Simulation summary

compound	symmetry	functional	calculated energy band gap [eV]	measured
SrTiO$_{3}$	P4mm, no. 99	HSEsol	3.25	SrTiO3 (perovskite, Pm-3m): band gap 3.25 eV (ellipsometry)